Pb₃Si in No. 156 was studied in RPBE, where its volume equals 38.2 Å³ per atom. Measurements on Au (Fm-3m) find a shear modulus of 28.2 GPa (polycrystal), a Young's modulus of 78 GPa (isotropic), a C11 of 186 GPa (fcc, single crystal, 298 K) and a C12 of 163 GPa (single crystal, 300 K). Within r2SCAN, fcc gold is found to have a density of states at the Fermi level of 0.273 states/eV per atom, a mean Fermi velocity of 14.21 10⁵ m/s, a shear modulus (Hill average) of 18.75 GPa, a Young's modulus (Hill average) of 54.09 GPa, an elastic constant C11 of 170.7 GPa and an elastic constant C12 of 148.3 GPa. ordered Hf₀.₂₅Ti₀.₇₅O₂ in No. 139 was studied in r2SCAN, where its energy of formation equals -3.19 eV per atom. Within PBE+D3, NaAuClI in No. 25 (lattice parameters set to CuAuClI values) is found to have a calculated smallest direct gap of 0.345 eV. Within WC, Ti₄PdPt₃Sn₄ in No. 215 is found to have a mean electron mass of 1.32 electron masses. Al₆P₂As₃Sb in No. 8 (ε_[001] = -0.8%, uniaxial) was studied in PBE, where its volume equals 23.4 Å³ per atom. ZrSnO4 in Pnc2 was studied in revPBE (remark: doubtful: it includes the strain energy of another functional's geometry), where its energy of formation equals -2.34 eV per atom. When MgGeO3 (C2/c) is measured, a = 9.604, b = 8.937, c = 5.16 Å (298 K, X-ray powder diffraction, on the paper's own axes). When MgGeO3 (ilmenite, R-3) at ambient pressure is measured, the density is 4.97 g/cm³. clinopyroxene magnesium metagermanate in No. 15 (pressurized to 1.5 GPa) was studied in PBE, where its lattice constant a equals 9.704 Å, its lattice constant b equals 9.032 Å, its lattice constant c equals 5.223 Å, its density equals 4.282 g/cm³, its mean distance to the nearest neighbour equals 1.827 Å and its shortest distance from Mg to its first shell of neighbours equals 2.036 Å.